Computed values

zinc aluminum telluride (Zn3Al2Te6) in R3, rhombohedral
functional: MACE-MPA-0 (machine-learned potential)
volume: 31.6 Å³ per atom

Cs2SeF2Cl4 in I4/mmm, +2.25% uniaxial strain along [110]
functional: WC
volume: 28.7 Å³ per atom

AlB2-type ZrB2 in P6/mmm, +1% biaxial strain in the (10-10) plane, other dimensions held
functional: HSE06 hybrid DFT
lowest optical phonon at the zone centre (negative if imaginary): 452.1 cm⁻¹

strontium zinc cadmium fluoride (SrZnCdF6) in P312, trigonal, -1% (0001) biaxial strain
functional: mBEEF
energy relative to the unstrained cell: 1.044 meV/atom
mean in-plane stress, positive in tension: -0.921 GPa

Ag2In3 in P-3m1
functional: rev-vdW-DF2
density of states within about 0.2 eV of the Fermi level: 0.402 states/eV per atom

CoZn2Al6 intermetallic in P-62m, hexagonal
functional: DFT (PBEsol)
formation energy: -0.14 eV per atom

titanium nitride (TiN) in P-6m2, hexagonal
functional: HSE06 hybrid DFT
volume: 9.7 Å³ per atom
observed: TiN (Fm-3m): volume 9.49 Å³/atom (diffraction)

Sc2AsPO6 in R3m
functional: optB88-vdW
volume: 14.5 Å³ per atom

Ga4AlP2As3 in R3m, rhombohedral, +1.5% (0001) biaxial strain
functional: HSE06 hybrid DFT
volume: 22.4 Å³ per atom

cesium potassium osmium oxide (CsKOsO4) in I-4, tetragonal
functional: DFT-LDA
mean electron effective mass: 3.04 electron masses

Ba2PtCu intermetallic in Amm2, orthorhombic
functional: HSE06 hybrid DFT
remark: doubtful: it includes the strain energy of another functional's geometry
formation energy: -0.45 eV per atom

CaCd5 intermetallic in P6/mmm, hexagonal
functional: r2SCAN+SOC
density of states within about 0.2 eV of the Fermi level: 0.355 states/eV per atom

Ti4C2AsP in P-6m2, hexagonal, same cell size and shape as Ti4C2SbP
functional: r2SCAN-L
density of states within about 0.2 eV of the Fermi level: 0.680 states/eV per atom

copper vanadium oxide (CuVO3) in Cm, monoclinic
functional: DFT (PBEsol)
remark: doubtful
mean electronic relative permittivity: 7.678
long-wavelength refractive index (mean over directions): 2.771

K3TaSeTe3 in R3m, rhombohedral, +2.4% [1-100] uniaxial strain, lateral dimensions fixed
functional: MACE-MPA-0 (machine-learned potential)
lowest optical phonon at the zone centre (negative if imaginary): 41.82 cm⁻¹

Ga5PSb4 in Imm2, orthorhombic
functional: r2SCAN meta-GGA
mean electron effective mass: 0.04 electron masses

CrB-type NbB, -0.8% (001) biaxial strain
functional: DFT (PBEsol)
density of states within about 0.2 eV of the Fermi level: 0.231 states/eV per atom
mean Fermi velocity: 6.057 10⁵ m/s
energy relative to the unstrained cell: 2.717 meV/atom
mean in-plane stress, positive in tension: -4.957 GPa

CaZnGa2Al intermetallic in I-4m2, tetragonal, +3% (001) biaxial strain
functional: DFT (PBEsol)
calculated band gap: 0.00 eV

BaRuGa3 intermetallic in I4mm, tetragonal
functional: r2SCAN meta-GGA
resistivity times mean free path, ρλ (along c): 31.75 10⁻¹⁶ Ω m²

MgZn3SeTe3 in Pmm2, orthorhombic
functional: r2SCAN+rVV10
formation energy: -0.73 eV per atom

LaFe2C2 in I4/mmm, +3% biaxial strain in the (001) plane
functional: r2SCAN meta-GGA
strain normal to the (001) plane: -3.075 %

Li2CdGeSe2Te2 in Fmm2, orthorhombic
functional: r2SCAN meta-GGA
remark: doubtful: two programs disagree under PBEsol
volume: 27.7 Å³ per atom

Rb2In2PbSn intermetallic in P4mm, tetragonal
functional: HSE06 hybrid DFT
remark: without LO-TO splitting
highest zone-center phonon frequency: 138 cm⁻¹

Zn4Hf3SnO12 in P-1
functional: r2SCAN meta-GGA
volume: 11.2 Å³ per atom